According to DFT-HSE06, VRb₆P₄ (P6₃mc) has a calculated bandgap energy of 0.00 eV.
According to DFT-HSE06, HgCu₂O₄ (I4₁/amd) has a calculated bandgap energy of 2.11 eV.
At the r2SCAN+rVV10 level, UHg₂Cs₂Te₄ (P2/m) shows a calculated bandgap energy of 0.54 eV.
According to DFT-HSE06, Fr2LiF3 (C2/m) has a calculated bandgap energy of 7.02 eV.
According to DFT-HSE06, Au₄Si (I4̄2m) has a calculated bandgap energy of 0.00 eV.
According to DFT-HSE06, C₁₆H₂₂N₄NiO₁₀S₂ (P1̄) has a calculated bandgap energy of 3.70 eV.
According to DFT-HSE06, Rb3U2NpTe6 (C2/m) has a calculated bandgap energy of 1.30 eV.
According to DFT-HSE06, Ce₂SrSe₂F₄ (I4/mmm) has a calculated bandgap energy of 2.16 eV.
At the DFT-HSE06 level, OsZrK₂O₆ (Fm3̄m) shows a calculated bandgap energy of 0.11 eV.
According to DFT-HSE06, PtCaP₂O₇ (Imma) has a calculated bandgap energy of 2.01 eV.
According to DFT-HSE06, TaCuO₃ (R3̄) has a calculated bandgap energy of 2.98 eV. In the lab, TaCuO3 (R-3c) shows a band gap of 2.23 eV (powder, diffuse reflectance).
At the DFT-HSE06 level, RaNa₂Cl₄ (Cmcm) shows a calculated bandgap energy of 6.33 eV.
At the DFT-HSE06 level, TlSbCl₆ (C2/c) shows a calculated bandgap energy of 3.41 eV.
According to DFT-HSE06, C₁₄H₁₃NO₄S (P2₁) has a calculated bandgap energy of 4.34 eV.
At the GW (G₀W₀@r2SCAN) level, tetragonal TlInSe2 (I4/mcm) shows a calculated bandgap energy of 1.55 eV. As measured, it has a band gap of 1.18 eV (300 K, optical absorption edge).
According to DFT-HSE06, NiCaSi (P2₁/c) has a calculated bandgap energy of 0.00 eV.